Formula, Symmetry, Theory, Remark, Formation energy [eV per atom], observed
BaAu₂SiTe₃Se, P1, PBEsol, -, -0.53, -
Ti₂Cu, P2₁/m, r2SCAN, -, -0.05, "Ti2Cu (I4/mmm): formation enthalpy -24.6 kJ/mol, or -0.08499 eV/atom (calorimetry)"
Hf₂TiSeS₅, P1, HSE06+D3(BJ), -, -1.70, -
Zn3Al, R-3m, mBEEF, -, 0.01, -
AgAlSiTe4, I-4, TPSS, doubtful: it includes the strain energy of another functional's geometry, -0.19, -
ordered Al₀.₅Ga₀.₅As₀.₂₅Sb₀.₇₅, Pmm2, optB88-vdW, -, -0.24, -
TlAsF6, R-3, r2SCAN, -, -2.34, -
MgGa₂O₄, Cmcm, optB88-vdW, doubtful: it includes the strain energy of another functional's geometry, -2.31, -
Fe₂NiSn, F4̄3m, optB88-vdW, -, 0.02, -
LiYPdSn, F-43m, BEEF-vdW, -, -0.77, -
Ti7Ir, Pm-3, PET-MAD-S 1.6 (machine-learned potential), -, -0.25, -
CaMg₃H₄As₄, P2, r2SCAN, doubtful: it relaxed to a cell whose proportions differ from the given one's by over 8%, -0.44, -
HfZr₂Ti₃N₆, C2/m, r2SCAN+rVV10, -, -1.98, -
ordered SrPb₂Sb₁.₅As₀.₅, Cm, r2SCAN, -, -0.60, -
ScNi₅Al₄, P4/mmm, r2SCAN, -, -0.63, -
RuCu4, I4/mmm, PBEsol, -, 0.15, -
BiSb3Se4Te2, Cm, optB86b-vdW, doubtful: it includes the strain energy of another functional's geometry, -0.25, -
ZrGe2N4, R3m, rVV10, doubtful: it includes the strain energy of another functional's geometry, -0.30, -
SrCaO4, P2/c, SCAN+rVV10, -, -2.24, -
CdIn₂SiP₄, I4̄2m, HSE06, -, -0.30, -
CaC2N2S2, C2/c, r2SCAN, -, -0.56, -
Al4GeSb2Te, I-42m, r2SCAN, -, -0.27, -
MnZrF₆, R3̄, LDA, doubtful: it includes the strain energy of another functional's geometry, -3.37, -
Rb₂HgSe, Fm3̄m, vdW-DF, -, -1.08, -